Simulation summary

At the PET-OMAD-S (machine-learned potential) level, naquite (FeSi) (remark: without LO-TO splitting) shows a highest Γ-point phonon frequency of 467 cm-1. When FeSi (P213) is measured, the highest zone-centre phonon is 454 cm⁻¹ (cubic B20, single crystal, 4 K, far-infrared reflectivity). According to DFT-PBEsol, Rb2LiIrBr6 [P-3m1] (-1.2% biaxial strain in the (11-20) plane) (remark: without LO-TO splitting) has a highest Γ-point phonon frequency of 283 cm-1. According to PET-OMat-S+D3(BJ) (machine-learned potential), Ga4 P3 Sb1 [Amm2, no. 38] (remark: without LO-TO splitting) has a highest Γ-point phonon frequency of 355 cm-1. At the DFT-r2SCAN level, CaAg2Ge2 [I4/mmm] (+2% uniaxial strain along [110], other dimensions held) (remark: without LO-TO splitting) shows a highest Γ-point phonon frequency of 251 cm-1. According to PET-OMat-S (machine-learned potential), V4GaSnC2 [P-6m2] (remark: without LO-TO splitting) has a highest Γ-point phonon frequency of 660 cm-1. According to rVV10, Br4 Cd1 Nb1 [C2/m, no. 12] (on the lattice of NbCdI4) (remark: without LO-TO splitting) has a highest Γ-point phonon frequency of 228 cm-1. At the PET-MAD-S 1.6 (machine-learned potential) level, SrMg2Se3 [Immm] (remark: without LO-TO splitting) shows a highest Γ-point phonon frequency of 250 cm-1. At the rVV10 level, ZrTe [P4/nmm] (-1.2% biaxial strain in the (001) plane) (remark: without LO-TO splitting) shows a highest Γ-point phonon frequency of 194 cm-1. According to PET-OMAD-S (machine-learned potential), Pt3 Ru5 [P-6m2, no. 187] (remark: without LO-TO splitting) has a highest Γ-point phonon frequency of 266 cm-1. According to DFT-HSE06, Co2 Ga1 Y3 [P4/mmm, no. 123] (-1.5% biaxial strain in the (001) plane) (remark: without LO-TO splitting) has a highest Γ-point phonon frequency of 187 cm-1. At the PET-MAD-S 1.6 (machine-learned potential) level, Mg4LaY [F-43m] (-4.5% biaxial strain in the (110) plane, other dimensions held) (remark: without LO-TO splitting) shows a highest Γ-point phonon frequency of 363 cm-1. At the HSE12s level, Ag2 Al9 Cu1 [P-3m1, no. 164] (remark: without LO-TO splitting) shows a highest Γ-point phonon frequency of 315 cm-1. According to DFT-PBEsol, La1 Mg2 [Fd-3m, no. 227] (remark: without LO-TO splitting) has a highest Γ-point phonon frequency of 304 cm-1. At the DFT-PBEsol level, O6 Sb1 Sc1 Sr2 [I4/m, no. 87] (remark: without LO-TO splitting) shows a highest Γ-point phonon frequency of 766 cm-1. At the MEAM (force field) level, Nb [Fddd, no. 70] (at 6 GPa) (remark: doubtful: it relaxed to a cell whose proportions differ from the given one's by over 8%; without LO-TO splitting) shows a highest Γ-point phonon frequency of 113 cm-1. At the DFT-PBEsol level, Ag1 Ga1 Te2 [I-42d, no. 122] (+3% biaxial strain in the (110) plane) (remark: without LO-TO splitting) shows a highest Γ-point phonon frequency of 192 cm-1. At the SevenNet-l3i5 (machine-learned potential) level, Be2 Hg1 S4 Zn1 [Cm, no. 8] (on the lattice of Be2HgZnSe4) (remark: without LO-TO splitting) shows a highest Γ-point phonon frequency of 602 cm-1. At the PET-MAD-S 1.6+D3(BJ) (machine-learned potential) level, Pt1 S2 Se2 Sn1 [C2/m, no. 12] (-0.8% uniaxial strain along [001]) (remark: without LO-TO splitting) shows a highest Γ-point phonon frequency of 323 cm-1. At the DFT-HSE06 level, La1 Ni2 Sb2 Sr1 [P-3m1, no. 164] (remark: without LO-TO splitting) shows a highest Γ-point phonon frequency of 215 cm-1. At the DFT-PBEsol level, Ga3PAsBi [Imm2] (remark: without LO-TO splitting) shows a highest Γ-point phonon frequency of 319 cm-1. According to DFT-r2SCAN, Ag1 Br1 Cs2 [R3m, no. 160] (remark: without LO-TO splitting) has a highest Γ-point phonon frequency of 78 cm-1. According to DFT-r2SCAN, O2 Si1 [C222_1, no. 20] (+3.6% shear strain between [100] and [010]) (remark: without LO-TO splitting) has a highest Γ-point phonon frequency of 1256 cm-1. When unstrained O2 Si1 (P42/mnm) is measured, the highest zone-centre phonon is 966.2 cm⁻¹ (Raman). At the DFT-PBEsol level, As1 In6 P4 Sb1 [Cm, no. 8] (+3% biaxial strain in the (010) plane, other dimensions held) (remark: without LO-TO splitting) shows a highest Γ-point phonon frequency of 293 cm-1. According to DFT-r2SCAN, MoGe2 [P6222] (remark: without LO-TO splitting) has a highest Γ-point phonon frequency of 252 cm-1.